DFT results

1. Ru2CuAl6 (Immm): DFT-r2SCAN calculated density 4.796 g cm⁻³, mean nearest-neighbour (NN) spacing 2.501 Å, lattice constant a 4.118 Å, cell length b 5.857 Å, cell length c 12.28 Å, avg. NN distance at the Ru site (8 neighbors) 2.516 Å
2. Ir3 Pt4 Rh1 Zn4 Zr4 (P-43m, no. 215): DFT-r2SCAN calculated density 13.44 g cm⁻³, mean nearest-neighbour (NN) spacing 2.753 Å, lattice constant a 6.364 Å, avg. NN distance at the Zr site (8 neighbors) 2.756 Å
3. C30H12S4 (P-1, no. 2): rVV10 calculated density 1.603 g cm⁻³, mean nearest-neighbour (NN) spacing 1.273 Å, lattice constant a 9.154 Å, cell length b 10.38 Å, cell length c 13.09 Å, average distance from the S site to its first coordination shell 1.713 Å
4. 1T-SnSe2 (P-3m1, no. 164): r2SCAN+rVV10 calculated density 5.816 g cm⁻³, mean nearest-neighbour (NN) spacing 2.713 Å, lattice constant a 3.826 Å, cell length c 6.232 Å, smallest separation between any tin atom and another atom 2.713 Å; vs experimental value: density = 6.01 g/cm³ (trigonal), a = 3.81, c = 6.133 Å (hexagonal layered, powder X-ray diffraction)
5. Cr5 Fe1 (Cmmm, no. 65): DFT-r2SCAN (remark: doubtful: two programs disagree under PBEsol) calculated density 6.990 g cm⁻³, avg. NN distance at the Cr site (12 neighbors) 2.662 Å
6. S5 Se1 V3 (P3m1, no. 156): r2SCAN+D3(BJ) calculated density 4.076 g cm⁻³, mean nearest-neighbour (NN) spacing 2.366 Å, lattice constant a 3.195 Å, cell length c 18.07 Å, avg. NN distance at the V site (6 neighbors) 2.374 Å
7. Li1 Lu1 Na1 S4 Sb1 (P2/m, no. 10): DFT-HSE06 calculated density 4.466 g cm⁻³, mean nearest-neighbour (NN) spacing 2.724 Å, lattice constant a 6.789 Å, cell length b 3.884 Å, cell length c 6.799 Å, β (conventional cell) 109.4 deg
8. Co1 Pd2 Zn1 (P4mm, no. 99): DFT-PBEsol calculated density 10.63 g cm⁻³, mean nearest-neighbour (NN) spacing 2.549 Å, lattice constant a 2.742 Å, cell length c 7.004 Å, avg. NN distance at the Pd site (12 neighbors) 2.701 Å